Simulation summary

Q: What does r2SCAN+rVV10 give for hexagonal HfB₂?
A: The bulk modulus B0 is 264 GPa.
As measured, it has a bulk modulus of 282 GPa (powder, radial X-ray diffraction under pressure).

Q: What does GFN1-xTB (tight binding) give for W4S3Se5 [P3m1] (P3m1 order with 10% unlike pairs)?
A: The atomic volume is 18.1 Å³/atom.

Task: estimate the PBE+D3(BJ) result for monoclinic ordered As₂S₁.₅Se₁.₅ [Cm, monoclinic] (-1.5% (100) biaxial strain).
Answer: atomic volume 21.2 Å³/atom

Q: What does HSE06@PBE give for Cs3Na3O2Br2 [Fmmm]?
A: The calculated direct band gap is 2.387 eV.

Task: estimate the PBE+U result for EuRuGe2 [Pnma].
Answer: a 7.371 Å, b-axis lattice constant 4.326 Å and c 10.47 Å

Task: estimate the PET-OMAD-S (machine-learned potential) result for cubic SnInLi₂ [Fm3̄m, cubic] (external pressure of 6 GPa) (remark: without LO-TO splitting).
Answer: highest optical phonon frequency at Γ 346 1/cm

Q: What does LDA give for monoclinic Al₂GaIn₃Sb₆ [Cm, monoclinic]?
A: The formation energy is -0.11 eV atom⁻¹.

Q: What does SCAN give for monoclinic ordered Al₀.₅Sc₀.₂₅In₀.₂₅N [P2/m, monoclinic] (uniaxially strained by +1.6% along [001]) (remark: doubtful)?
A: The conduction-band effective mass is 0.58 mₑ.

Q: What does HSE06@PBE give for cubic NaMoCs₂F₆ [Fm3̄m, cubic] (-1.2% (111) biaxial strain)?
A: The largest local spin magnetic moment μ_spin is 2.458 Bohr magnetons.

Task: estimate the rev-vdW-DF2 result for orthorhombic Pt₈Co₅Fe₃ [Amm2, orthorhombic].
Answer: magnetic moment per atom 1.27 μB/atom

Task: estimate the GGA-PBE result for CsCl-type RuZr (external pressure of 6 GPa).
Answer: electronic density of states near the Fermi level (within about 0.2 eV) 0.304 states/eV per atom, mean magnitude of the group velocity on the Fermi surface 6.276 10⁵ m/s, free-carrier plasma energy averaged over all directions 4.940 eV and orientationally averaged ρλ figure of merit 15.83 10⁻¹⁶ Ω m²

Task: estimate the GFN1-xTB (tight binding) result for monoclinic Al₄Ga₄NP₇ [Cm, monoclinic] (remark: without LO-TO splitting).
Answer: highest optical phonon frequency at Γ 415 1/cm

Q: What does PBE+U give for orthorhombic VLi₂Na₂O₄ [Cmcm, orthorhombic]?
A: The a is 9.146 Å, the b-axis lattice constant is 7.933 Å and the c is 6.331 Å.

Task: estimate the GGA-PBE result for tetragonal YH₂F [P4/mmm, tetragonal] (external pressure of 1.5 GPa).
Answer: atomic volume 19.2 Å³/atom

Q: What does LDA give for Rb2TaNbO6 [P4/mmm]?
A: The atomic volume is 12.7 Å³/atom.

Q: What does r2SCAN+D3(BJ) give for trigonal ZnCd₂Cl₆ [P3̄m1, trigonal] (uniaxial [112̄0] strain of +4.5%, laterally clamped)?
A: The conduction-band effective mass is 0.39 mₑ.

Q: What does SevenNet-l3i5 (machine-learned potential) give for hexagonal AgY₆Zn [P6̄m2, hexagonal]?
A: The atomic volume is 27.4 Å³/atom.

Q: What does LDA give for an atomically thin sheet of ordered In₀.₅Ga₀.₅Se (remark: doubtful)?
A: The IP is 6.22 eV.

Q: What does r²SCAN give for tetragonal HgBa₂H₆ [I4/mmm, tetragonal]?
A: The conduction-band effective mass is 0.49 mₑ.

Task: estimate the GGA-PBE result for rhombohedral Cu₃SbSe₄ [R3m, rhombohedral] (external pressure of 1.5 GPa).
Answer: a 3.944 Å, c 40.76 Å, ρ_calc 5.699 g/cm³ and average distance from each atom to its closest neighbor 2.419 Å
In experiments on Cu3SbSe4 (I-42m) at ambient pressure, the density is 6 g/cm³ (298 K, pycnometric).

Q: What does HSE06@PBE give for orthorhombic ordered In₀.₂₅Ga₀.₅Al₀.₂₅Sb [Pmm2, orthorhombic] (-2.25% biaxial (100) strain at constant perpendicular cell length)?
A: The calculated direct band gap is 1.039 eV.

Q: What does GGA-PBEsol give for orthorhombic ordered Ta₀.₅Nb₀.₅N [Imm2, orthorhombic]?
A: The bulk modulus B0 is 350 GPa.

Task: estimate the GGA-PBE result for hexagonal Li₂S [P6₃/mmc, hexagonal].
Answer: θD from the mean sound velocity 415.9 K

Q: What does GGA-PBEsol give for ScTaO4 [Cmmm] (on the lattice of YTaO4)?
A: The hole effective mass (harmonic mean over directions) is 2.542 mₑ.